Calculated properties

According to PET-OMat-S (machine-learned potential), RhPt2 intermetallic [Immm] has a V/N of 15.1 Å³/atom. At the DFT-PBE level, Fe8Co7Ni intermetallic [P4/mmm] shows a V/N of 11.5 Å³/atom. At the DFT (r2SCAN) level, InAlSb2 [P-4m2] (-0.75% biaxial strain in the (001) plane) shows a V/N of 32.0 Å³/atom. At the PET-OMat-S (machine-learned potential) level, GeSiO4 [Cmmm] shows a V/N of 8.9 Å³/atom. According to DFT-PBE, RuFeSi2 [P4/mmm] (at 6 GPa) has a V/N of 11.5 Å³/atom. At the PET-OMAD-S (machine-learned potential) level, InYAl2N4 [Pmm2] shows a V/N of 12.7 Å³/atom. According to PET-OMAD-S (machine-learned potential), W5Mo2C7 [Cm] (+3.6% uniaxial strain along [001]) has a V/N of 10.5 Å³/atom. According to r2SCAN+rVV10, Re2S3Se [P3m1] has a V/N of 18.5 Å³/atom. According to MACE-MPA-0 (machine-learned potential), NaOH [P4/nmm] has a V/N of 16.0 Å³/atom. Measurements on NaOH (P21/m) find a volume of 10.98 Å³/atom (diffraction). According to GFN1-xTB (tight binding), GaAlP2 (gallium aluminum phosphide) [P3m1] (-2% [11-20] uniaxial strain) has a V/N of 21.7 Å³/atom. At the DFT-PBEsol level, VWCN [R3m] shows a V/N of 9.6 Å³/atom. According to DFT-PBE, SiC [P63/mmc] (at 10 GPa) has a V/N of 8.2 Å³/atom. Measurements on SiC (24-layer polytype, R3m) at ambient pressure find a volume of 10.37 Å³/atom (diffraction). According to DFT-PBEsol, Na5LiF6 (sodium lithium fluoride) [C2/m] (-1% [100] uniaxial strain) has a V/N of 11.7 Å³/atom. At the DFT-PBEsol level, ScInGa2O6 (scandium indium gallium oxide) [Cm] ((001) plane strained biaxially by +3%) shows a V/N of 12.5 Å³/atom. According to DFT-PBEsol, Cd2SeS [P63mc] has a V/N of 26.5 Å³/atom. According to DFT (r2SCAN), wurtzite aluminum antimonide [P63mc] has a V/N of 29.6 Å³/atom. Experiment gives AlSb (F-43m) a volume of 28.86 Å³/atom (diffraction). According to GFN1-xTB (tight binding), Mo2S3Se [P-3m1] (P-3m1 ordering, 20% unlike pairs) (remark: doubtful: it relaxed to a cell whose proportions differ from the given one's by over 8%) has a V/N of 18.5 Å³/atom. According to PET-OMat-S (machine-learned potential), cadmoselite (cadmium selenide) (-1% [0001] uniaxial strain) has a V/N of 29.8 Å³/atom. Experiment gives unstrained CdSe (P63mc) a volume of 28.05 Å³/atom (diffraction). According to DFT-PBE, Al3PAs2 [I-4m2] (-0.75% [100] uniaxial strain) has a V/N of 22.5 Å³/atom. At the DFT-PBEsol level, ZnAl2S4 [Fd-3m] shows a V/N of 17.7 Å³/atom. In experiments on ZnAl2S4 (Fd-3m), the volume is 17.88 Å³/atom (diffraction). According to DFT (LDA), Ge4N4OS [Cm] has a V/N of 14.2 Å³/atom. According to SevenNet-l3i5 (machine-learned potential), zinc [I-43d] has a V/N of 16.1 Å³/atom. In experiments on Zn (P63/mmc), the volume is 15.21 Å³/atom (diffraction). At the DFT (r2SCAN) level, ThAl2 [P6/mmm] (+2.4% uniaxial strain along [0001]) shows a V/N of 23.7 Å³/atom. Experiment gives unstrained ThAl2 (P6/mmm) a volume of 23.13 Å³/atom (diffraction). At the MACE-MPA-0 (machine-learned potential) level, TaNb3CP3 [R3m] shows a V/N of 14.9 Å³/atom.